CdZnSSe (space group Pmn21), (100) surface, 6.1 Å film
functional: PBEsol+D3(BJ)
calculated smallest direct gap: 2.271 eV
observed: Cd0.5Zn0.5S0.5Se0.5 (wurtzite, P63mc): band gap 2.45 eV (film, 300 K, optical transmission)

LaTi₁₄Se₁₂ (lanthanum titanium selenide) (space group Cm, No. 8)
functional: HSE06 hybrid DFT
density of states within about 0.4 eV of the Fermi level: 0.529 states/eV per atom

Ba6NO3F2 (space group C2/m)
functional: SevenNet-0 (machine-learned potential)
lowest optical phonon at the zone centre (negative if imaginary): 49.42 cm⁻¹

HfO2 (space group C2/m), (010) surface, 11.8 Å film
functional: TM
electron affinity: 2.56 eV
observed: HfO2 (phase not stated): electron affinity 2.7 eV

HfNbNiGe₂ (hafnium niobium nickel germanide) (space group C2/m, No. 12)
functional: r2SCAN meta-GGA
lattice constant a: 9.634 Å
lattice constant b: 3.895 Å
lattice constant c: 9.450 Å
density: 10.09 g/cm³
mean distance to the nearest neighbour: 2.448 Å
β of the conventional cell: 118.0 °

PdPt₃Te₅Se₃ (space group R3, No. 146)
functional: SCAN
remark: doubtful: it includes the strain energy of another functional's geometry
formation energy: -0.32 eV/atom

Ga4PAs3 (space group Cm), Te substituting for As (site 6 of 6), 1 in 12
functional: DFT-LDA
remark: doubtful: it includes the strain energy of another functional's geometry
substitution energy: 1.07 eV

TiNbMo (space group P3m1), (11-20) surface, 4.5 Å film
functional: HSE06 hybrid DFT
calculated band gap: 0.00 eV

Sc-Pd-Cu compound Sc₈PdCu₂ (space group C2/m, No. 12)
functional: HSE06 hybrid DFT
density of states within about 0.4 eV of the Fermi level: 0.607 states/eV per atom

K₄IrO₄ (potassium iridium oxide) (space group C2/m, No. 12)
functional: vdW-DF
largest spin moment on one atom: 1.562 μB

Zr4Se2Te3S3 (space group Cm)
functional: rVV10
bulk modulus: 29 GPa

Mn-Au-Ag compound MnAu₂Ag (space group I-4m2, No. 119), (100)-oriented surface, film thickness 4.0 Å
functional: HSE06 hybrid DFT
remark: doubtful
density of states within about 0.2 eV of the Fermi level: 0.350 states/eV per atom
spin polarisation near the Fermi level: 0.95 %

rhombohedral nickel subselenide, (10-10)-oriented surface, film thickness 10.3 Å
functional: DFT-LDA
density of states within about 0.2 eV of the Fermi level: 0.668 states/eV per atom

Nb-Al-Sn compound Nb₆AlSn (space group Pm-3, No. 200)
functional: DFT (PBEsol)
formation energy: -0.20 eV/atom

Sr₂AlGeAs (space group P2₁/m, No. 11), (010)-oriented surface, film thickness 12.8 Å
functional: HISS
electron affinity: 2.73 eV

Mn₂FeTaO₆ (manganese iron tantalum oxide) (space group R3, No. 146), neutral Mn monovacancy (VMn) (site 2 of 2), 40-atom cell, chemical potentials of the pure elements
functional: MS-B86bl
remark: doubtful: it includes the strain energy of another functional's geometry
formation energy: 1.58 eV